ZrSnS2Se2, two-dimensional crystal, biaxially strained in plane by -1%
functional: DFT-PBE
remark: doubtful
work function: 6.1 eV

MoRu2Al (space group Fm-3m)
functional: DFT-PBE
density of states within about 0.2 eV of the Fermi level: 0.887 states/eV per atom
mean Fermi velocity: 2.529 10⁵ m/s

AlSi2C6 (space group C222, #21), lattice parameters set to AlSi2O6 values
functional: DFT-PBEsol
density of states within about 0.2 eV of the Fermi level: 0.323 states/eV per atom

MgSiN2 (space group R3m, #160)
functional: SCAN
volume: 11 Å³ per atom

rhombohedral Bi, under an applied pressure of 3 GPa
functional: DFT-PBE
change in volume: -7.845 %

ordered Sn0.2Si0.8C (space group R3m, #160), biaxially strained by +3% in the (0001) plane
functional: DFT (LDA)
hole mass (harmonic mean over directions): 0.653 m_e
energy relative to the unstrained cell: 31.59 meV/atom
mean in-plane stress, positive in tension: 14.37 GPa

W4Se7Te (space group P3m1), -4.5% biaxial strain in the (0001) plane
functional: DFT-PBE
mean electron mass: 0.36 electron masses

Al4P3As (space group R3m)
functional: GFN1-xTB (tight binding)
elastic constant C44: 30.86 GPa
Poisson's ratio (Hill average): 0.281
Vickers hardness (empirical estimate): 5.354 GPa
longitudinal speed of sound in a polycrystal: 6.603 km/s
transverse speed of sound in a polycrystal: 3.646 km/s
elastic Debye temperature: 435.3 K

ordered Ga0.75Al0.25P (space group Amm2, #38), +1.5% biaxial strain in (001), no Poisson relaxation
functional: DFT-PBEsol
remark: without LO-TO splitting
top optical phonon: 422 cm⁻¹

face-centered cubic Ir
functional: DFT-r2SCAN
elastic constant C44: 269.4 GPa
Poisson's ratio (Hill average): 0.243
longitudinal speed of sound in a polycrystal: 5.576 km/s
transverse speed of sound in a polycrystal: 3.248 km/s
elastic Debye temperature: 442.1 K
lab value: C44 268.82 GPa (single crystal, 298 K), Poisson's ratio 0.26 (fcc, 298 K, annealed), longitudinal speed of sound 5.38 km/s (298 K), transverse speed of sound 3042 m/s (polycrystal, 293 K), Debye temperature 420 K (calorimetric, limit T to 0 K)

ordered Ge0.5Si0.5O2 (space group I-4, #82), biaxially strained by -3% in the (001) plane
functional: WC
energy relative to the unstrained cell: 2.691 meV/atom
mean in-plane stress, positive in tension: -0.939 GPa

BaPbTi2O6 (space group Pmm2, #25)
functional: DFT-PBE
calculated band gap: 2.1 eV

AuAgTe4 (space group P2/c, #13)
functional: PBE+D3(BJ)
volume: 28 Å³ per atom
lab value: volume 27.76 Å³/atom (diffraction)

AgPdSi2 (space group Cmcm, #63)
functional: PET-OMat-S (machine-learned potential)
volume: 17 Å³ per atom

Hf2S (space group P63/mmc)
functional: DFT-r2SCAN
remark: doubtful: the average over energy may be far from the value at the Fermi level itself, and can even change the other way
density of states within about 0.2 eV of the Fermi level: 0.363 states/eV per atom

Na4Fe4PAs3 (space group Pmm2)
functional: PET-OMat-S (machine-learned potential)
volume: 18 Å³ per atom

TiPd2Ag (space group Fm-3m, #225)
functional: DFT-PBEsol
calculated band gap: 0.0 eV

ordered W0.5Mo0.5O3, two-dimensional crystal
functional: HSEsol
remark: doubtful
ionization potential: 10.0 eV

LiCr3Al8O17 (space group Cm, #8)
functional: DFT-r2SCAN
net moment: 0.1 μB per atom

Cd4P6ICl (space group C2, #5), biaxially strained by -0.8% in the (010) plane
functional: PBE0@PBE
calculated band gap: 2.5 eV

CuSbSe2 (space group R3m, #160), under an applied pressure of 1 GPa
functional: DFT-PBE
lattice constant a: 4.112 Å
density: 5.449 g/cm³
mean distance to the nearest neighbour: 2.514 Å
shortest distance from Cu to its first shell of neighbours: 2.391 Å
longest distance from Cu to its first shell of neighbours: 2.501 Å
change in volume: -2.845 %

MoO3, two-dimensional crystal
functional: DFT-HSE06
ionization potential: 9.6 eV

MoCoSi (space group F-43m, #216)
functional: DFT-PBEsol
net moment: 0.0 μB per atom

ordered Zr0.5Ti0.5N (space group R-3m, #166), biaxially strained by +1% in the (0001) plane
functional: DFT-PBEsol
strain normal to the (0001) plane: -0.805 %

ScTaO4 (space group P-4m2, #115)
functional: DFT-PBEsol
calculated smallest direct gap: 2.950 eV

Ti2NbCo4Al5 (space group Pm, #6), biaxially strained by -1.5% in the (100) plane
functional: DFT-r2SCAN
density of states within about 0.4 eV of the Fermi level: 0.705 states/eV per atom

In2SeS (space group R3m), -1.5% uniaxial strain along [0001]
functional: PET-OMat-S+D3(BJ) (machine-learned potential)
lowest optical phonon at the zone centre (negative if imaginary): 53.50 cm⁻¹

WNb2 (space group P-3m1)
functional: DFT-PBE
remark: without LO-TO splitting
top optical phonon: 212 cm⁻¹

2H delafossite YCuO2, under an applied pressure of 9 GPa
functional: DFT-PBE
remark: doubtful
hole mass (harmonic mean over directions): 6.707 m_e

InGaO3 (space group R3c), +0.8% biaxial strain in the (11-20) plane
functional: DFT-r2SCAN
strain normal to the (11-20) plane: -0.629 %

TaWCSi (space group C2/m), -1.2% biaxial strain in the (001) plane
functional: MACE-MPA-0 (machine-learned potential)
volume: 13 Å³ per atom

R8 Ge
functional: DFT-r2SCAN
volume: 21 Å³ per atom
lab value: Ge (Fd-3m): volume 22.63 Å³/atom (298 K, diffraction)